Computed values

[HSE06] YPd2Sn (Fm-3m), at 10 GPa: V/N = 17.9 A^3/atom; vs measured: YPd2Sn (Fm-3m) at ambient pressure: volume 18.96 Å³/atom (diffraction)
[PET-OMat-S (machine-learned potential)] AlNaSe2 (C2/c): V/N = 26.3 A^3/atom
[r²SCAN] Hf2N2S (P-3m1), at 8 GPa: V/N = 13.6 A^3/atom
[PET-OMat-S (machine-learned potential)] BeMgS4Zn2 (P-42m), biaxially strained by -1.5% in the (100) plane: V/N = 19.0 A^3/atom
[HSE06] MoB (I41/amd): V/N = 10.1 A^3/atom; vs measured: volume 10.23 Å³/atom (diffraction)
[r²SCAN] BiRhSe (P213), under 10 GPa pressure: V/N = 19.7 A^3/atom
[GGA-PBEsol] Ti2W5 (R-3m): V/N = 15.5 A^3/atom
[r²SCAN] thortveitite (O7Sc2Si2) (C2/m): V/N = 11.5 A^3/atom; vs measured: volume 11.47 Å³/atom (diffraction)